Computed values

compound, space group, system, functional, remark, result, observed
Cs2SrMnBr6, "Fm-3m, no. 225", -, DFT (PBEsol), -, net spin moment 0.50 μB/atom, -
Ni3PdIn8, "Pm-3m, no. 221", -, r2SCAN meta-GGA, doubtful, mean density of states in a window of roughly ±0.4 eV centred on E_F 0.382 states/eV per atom, -
Mg2PN3, "Cmc2_1, no. 36", -, r²SCAN0, -, theoretical energy gap 6.18 eV, "band gap 5.3 eV (powder, N K-edge X-ray emission and absorption spectroscopy)"
TiNbMoAl, "P4mm, no. 99", -, HSE06 hybrid DFT, -, theoretical energy gap 0.00 eV, -
SnHfO3, "R3m, no. 160", -, WC, -, theoretical energy gap 2.64 eV, -
Fe2NiRu5, "I4/mmm, no. 139", -, DFT (PBEsol), -, second-order elastic constant C33 473.1 GPa; second-order elastic constant C44 214.1 GPa; Poisson's ratio ν_H in the Hill approximation 0.269; v_L (polycrystal) 6.921 km/s; isotropic aggregate V_S 3.891 km/s; elastic Debye temperature θ_D 560.0 K, -
Rb3CdH5, "I4/mcm, no. 140", biaxially strained by +2.4% in the (001) plane, DFT (PBEsol), -, average volume per atom 21.2 Å³/atom, -
ordered In0.2Ga0.8P0.2Sb0.8, "R3m, no. 160", -, DFT (PBEsol), -, average volume per atom 28.0 Å³/atom, -
Fe9Ge, "C2/m, no. 12", under 10 GPa pressure, HSE06 hybrid DFT, -, mean density of states in a window of roughly ±0.2 eV centred on E_F 0.313 states/eV per atom; spin polarisation of the electronic states near the Fermi level -30.00 %; maximum spin magnetic moment on a single atom 3.005 Bohr magnetons, -
ZrW2C, "P6_3/mmc, no. 194", -, PET-OMat-S (machine-learned potential), -, lowest optical phonon frequency at Γ (imaginary shown as negative) 26.28 cm^-1, -
YScCTe, "P-3m1, no. 164", -, DFT (PBEsol), -, average volume per atom 19.6 Å³/atom, -
NiS6F2, "C2/m, no. 12", -, rVV10, -, electron band mass 1.30 m0, -
V3Zn6Al2Ga, "C2/m, no. 12", under 2 GPa pressure, r²SCAN+D3(BJ), -, average volume per atom 13.3 Å³/atom, -
ordered SrGe2Sb1.5As0.5, "Cm, no. 8", -, r2SCAN meta-GGA, -, average volume per atom 27.5 Å³/atom, -
Mg2BiSbO6, R-3, -, DFT (PBEsol), -, total (electronic + ionic) dielectric constant 22.9, -
In2NAs, "P-4m2, no. 115", biaxially strained by -2.4% in the (001) plane, PET-OMAD-S (machine-learned potential), -, average volume per atom 20.9 Å³/atom, -
NaScGeO4, I-4, -, GW (G0W0 from HSE06), -, theoretical E_g^dir 6.979 eV, -
Pt3Au2, "R-3m, no. 166", strained +4.5% in shear between [11-20] and [0001], r²SCAN+SOC, -, theoretical energy gap 0.00 eV, -
ilmenite-type NaNbO3, "R-3, no. 148", "+2% equibiaxial strain in (0001), other strain components zero", r2SCAN meta-GGA, -, mean NN distance 2.000 Å; minimum first-shell distance around O 1.897 Å; largest O–ligand distance in the first coordination shell 1.897 Å, -
KBrF2, "P6_3/mmc, no. 194", -, CAM-B3LYP+SOC, -, theoretical E_g^dir 7.321 eV, -
RbK2TlI4, P2/m, -, DFT (PBEsol), without LO-TO splitting, highest Γ-point phonon frequency 116 cm^-1, -
InAl2P2Sb, Cm, +2.4% uniaxial strain along [100], SOGGA11-X, -, theoretical energy gap 3.28 eV, -
ordered CaAuAgSi0.5Ge1.5, "C2, no. 5", -, r2SCAN meta-GGA, -, mean nearest-neighbour (NN) distance of germanium for a coordination number of 5 2.589 Å; mean nearest-neighbour (NN) distance of silicon for a coordination number of 5 2.503 Å, -
Rb2AuCl, "Fm-3m, no. 225", -, DFT (PBEsol), -, theoretical energy gap 3.24 eV, -